DFT results

Crystal; Space group; Case; Theory; Remark; Result; expt.
Al2CS; R3m; (11-20) surface, 6.9 Å film; HSE06@PBE; -; ionization energy 5.42 eV; -
ordered SnSe1.5S0.5; -; 2D sheet; GGA-PBE; doubtful: it includes the strain energy of another functional's geometry; energy of formation -0.32 eV/atom; -
SrAl2Si2; P-3m1; Pb substituting for Al, 1 in 12; GGA-PBEsol; -; density of states within about 0.4 eV of the Fermi level 0.172 states/eV per atom; -
NiRu; P4/mmm; (110) surface, 10.9 Å film; LDA (VWN); doubtful: it includes the strain energy of another functional's geometry; surface energy 3.17 J/m2; -
barium silver arsenide (BaAgAs); P6_3/mmc; -; WC; -; energy of formation -0.87 eV/atom; -
cubic barium zirconate; -; N at the O position, 4.76% N; GGA-PBEsol; -; "lattice constant a 4.193 Å; mean distance from the doped site to its 2 nearest neighbours 2.155 Å; change in volume per atom 0.570 %"; -
Cu3Ga intermetallic; P6_3/mmc; (0001) surface, 6.4 Å film; PW91; -; density of states within about 0.2 eV of the Fermi level 0.431 states/eV per atom; -
ThSbTe; P4/nmm; Y substituting for Th, 1 in 8; GGA-PBEsol; -; density of states within about 0.4 eV of the Fermi level 0.481 states/eV per atom; -
Hf; Fm-3m; neutral H interstitial, 27-atom cell, from the pure elements; MACE-MPA-0 (machine-learned potential); -; defect formation energy -0.69 eV; -
VWCN; R3m; (11-20) surface, 4.6 Å film; GGA-PBEsol; -; density of states within about 0.2 eV of the Fermi level 0.564 states/eV per atom; -
KCl (potassium chloride); -; slab model of the (110) surface, about 11 Å thick; GGA-PBE; -; "lattice constant a 4.492 Å; lattice constant b 6.352 Å; mean distance to the nearest neighbour 3.110 Å; height between the outermost atoms 8.939 Å"; -
WMoSeTe3; P3m1; neutral Te vacancy (site 3 of 3), 24-atom cell, from the pure elements; rev-vdW-DF2; -; defect formation energy 2.49 eV; -
NiFe intermetallic; -; slab model of the (101) surface, about 10 Å thick; DFT-LDA; -; net moment 1.57 μB/atom; -
HfZrSe2Te2; P2/m; -; rVV10; -; volume 28.9 Å³/atom; -
AgCuIn4; I422; -; PET-OMAD-S (machine-learned potential); -; elastic constant C44 11.89 GPa; -
Si2CGe; R3m; (11-20) surface, 5.3 Å film; PW91; -; work function 4.90 eV; -
lithium platinum antimonide (Li2PtSb); F-43m; (110) surface, 9.0 Å film; GGA-PBE; -; "mean distance to the nearest neighbour 2.633 Å; distance between the film's outermost nuclei 7.368 Å; shortest distance between two atoms 2.570 Å"; -
ordered Ga0.6Al0.4As0.4Sb0.6; Cm; neutral Al vacancy (next to 3 As and 1 Sb), 30-atom cell, from the pure elements; PBE+D3(BJ); doubtful: it includes the strain energy of another functional's geometry; defect formation energy 3.10 eV; -
ordered Mg0.5Cd0.5Te; R3m; As at the Te position (next to 3 Cd and 1 Mg), under +0.75% of biaxial strain in the (0001) plane ({111} on the underlying cubic axes), 1 in 14; GGA-PBEsol; -; "lattice constant a 4.613 Å; lattice constant c 22.01 Å; mean distance from the doped site to its 4 nearest neighbours 2.595 Å; change in volume per atom -0.846 %"; -
WSeTe; Pnnm; 2D sheet, 1 layer; rev-vdW-DF2; -; electron affinity 3.65 eV; -
B1 zirconium carbide; -; (001) surface, 18.7 Å film; GGA-PBE; doubtful: it includes the strain energy of another functional's geometry; surface energy 1.54 J/m2; ZrC (Fm-3m): mean surface energy 0.9 J/m²
wurtzite CdTe; P63mc; (10-10) surface, 15.8 Å film; DFT-LDA; -; calculated band gap 0.99 eV; CdTe (wurtzite, P63mc): band gap 1.53 eV (nanostructure, micro-photoluminescence)
NaLuS2 (sodium lutetium sulfide); R-3m; (11-20) surface, 7.6 Å film; SevenNet-0 (machine-learned potential); -; surface energy 0.81 J/m2; -
indium gallium phosphide (In5GaP6); P3m1; Sn at the In position (site 4 of 5), 20% Sn; revPBE+SOC; -; calculated gap between filled and empty levels 0.000 eV; -
PtNi3Al4; P4/mmm; (110) surface, 8.2 Å film; GGA-PBEsol; -; "mean distance to the nearest neighbour 2.454 Å; distance between the film's outermost nuclei 6.434 Å; shortest distance between two atoms 2.365 Å"; -
AgAlSeS; I212121; -; DFT-LDA; -; volume 21.7 Å³/atom; -
Hf2ZrCN2; I4mm; (110) surface, 9.1 Å film; r²SCAN; -; density of states within about 0.2 eV of the Fermi level 0.189 states/eV per atom; -
Nb3CN2; Amm2; neutral N-on-C antisite, 30-atom cell, from the pure elements; GGA-PBE; -; defect formation energy -1.93 eV; -
L1₁-ordered PtCu; -; (11-20) surface, 9.6 Å film; GGA-PBE; -; "mean distance to the nearest neighbour 2.615 Å; distance between the film's outermost nuclei 8.023 Å; shortest distance between two atoms 2.579 Å"; -
HfTe2 (hafnium ditelluride); P-3m1; neutral Hf interstitial, under +1.2% of biaxial strain in the (0001) plane, 27-atom cell; PBE+D3(BJ); -; largest shift of a host atom 0.134 Å; -
PbTe; Fm-3m; (110) surface, 18.1 Å film; DFT-LDA; -; calculated smallest direct gap 0.651 eV; bulk PbTe (rocksalt, Fm-3m): smallest direct gap 0.32 eV (300 K)
PdPtSe2S2; P-1; sheet, 2 layers; HSE06@PBE; -; ionization energy 5.90 eV; -